Calculated properties

At the HSE06 level, Ba3MgNb2O9 in P-3m1 shows a calculated electronic band gap of 4.3 eV.
At the r2SCAN level, rhombohedral NiIrZnAl in R-3m shows a formation enthalpy of -0.6 eV atom⁻¹.
At the PBE level, tetragonal CaPtSi₃ in I4mm shows a volume of 18 Å3/atom.
According to PBE, hexagonal Re₃Os₄Pd in P-6m2 has a volume of 15 Å3/atom.
According to PBE, KPrZr2F12 in R-3m has a formation enthalpy of -3.7 eV atom⁻¹.
According to HSE06, trigonal Cs₂NiSb₂ in P3₁21 has a calculated direct band gap of 0.47 eV.
At the PBE0 level, TlPbF3 in R3c shows a volume of 21 Å3/atom.
According to r2SCAN, orthorhombic YNi₂Zn in Pmma has a total magnetic moment per atom of 0.0 μ_B/atom.
At the r²SCAN+U+rVV10 fit to orders, Monte Carlo level, RbVF3 in Pm-3m shows a T_N from exchange constants fitted to spin-configuration energies of 98 K. As measured, RbVF3 (Pm-3m) has a Néel temperature of 130 K (cubic perovskite).
At the r2SCAN level, cubic Nb₂C₃ in I-43d shows an εd of occupied Nb states of -4.19 eV.
At the PBE level, orthorhombic ZnNiMn₂F₈ in Immm shows a mass density of 4.22 g/cm3, an energy relative to the most stable decomposition products of 39 meV atom⁻¹ and a cohesive energy of 4.08 eV atom⁻¹.
At the r²SCAN+rVV10 level, monoclinic AgBiI₄ in P2/m shows a total magnetic moment per atom of 0.0 μ_B/atom.
At the r2SCAN level, triclinic LuHfNbO₆ in P-1 shows a volume of 12 Å3/atom.
At the r²SCAN+rVV10 level, monoclinic K₆Si₂OS₆ in P2₁/c shows a mass density of 2.14 g/cm3, an energy relative to the most stable decomposition products of -5 meV atom⁻¹ and a cohesive energy of 3.99 eV atom⁻¹.
According to r²SCAN+U, triclinic K₂Mn(SO₄)₂·2H₂O in P-1 has a volume of 12 Å3/atom. Experimentally, K2Mn(SO4)2·2H2O (P-1) has a volume of 11.94 Å³/atom (diffraction).
According to spin-polarised G₀W₀@r²SCAN, tetragonal MnV₂O₄ in I4₁/a (start: r²SCAN) has a lowest empty d level relative to the conduction band minimum (G0W0 on top of r²SCAN) of 0.00 eV.
According to r2SCAN, monoclinic LiGd₄O₂N₃ in C2/m has a total magnetic moment per atom of 0.0 μ_B/atom.
At the HSE06 level, Li4Mg2AlSi in R-3m shows a mass density of 1.60 g/cm3 and an energy relative to the most stable decomposition products of 42 meV atom⁻¹.
According to r²SCAN+U, NaFe2F6 in Cmmm (remark: the magnetic order is undecided) has a total magnetic moment per atom of 0.1 μ_B/atom.
According to r²SCAN+rVV10, cubic Cs₂PoCl₆ in Fm-3m has a formation enthalpy of -1.7 eV atom⁻¹.
At the optB86b-vdW level, rhombohedral YOCl shows an energy per unit area required to peel a layer from the bulk of 16.3 meV/Å^2.
According to r2SCAN, rhombohedral Fe₄AlGe₃ in R3 has a highest magnetic moment on any atom of 2.12 μB, a volume magnetization μ0M of 0.84 T, a magnitude of the spin polarisation P at the Fermi energy of 35 % and a magnetic energy difference ΔE = E_other − EFM (lowest-energy other order) of 18 meV per magnetic atom.
According to a test of r²SCAN+U's magnetic order (no splitting calculated), monoclinic LiCr₂O₄ in C2/c has a HSE06-calculated average altermagnetic (AM) splitting of opposite-spin bands of 0.000 eV.
At the vdW-DF3-opt2 level, beta-InSe in P63/mmc shows a mass density of 5.41 g/cm3 and an energy relative to the most stable decomposition products of -16 meV atom⁻¹. In experiments on InSe (P63/mmc), the density is 5.55 g/cm³ (hexagonal).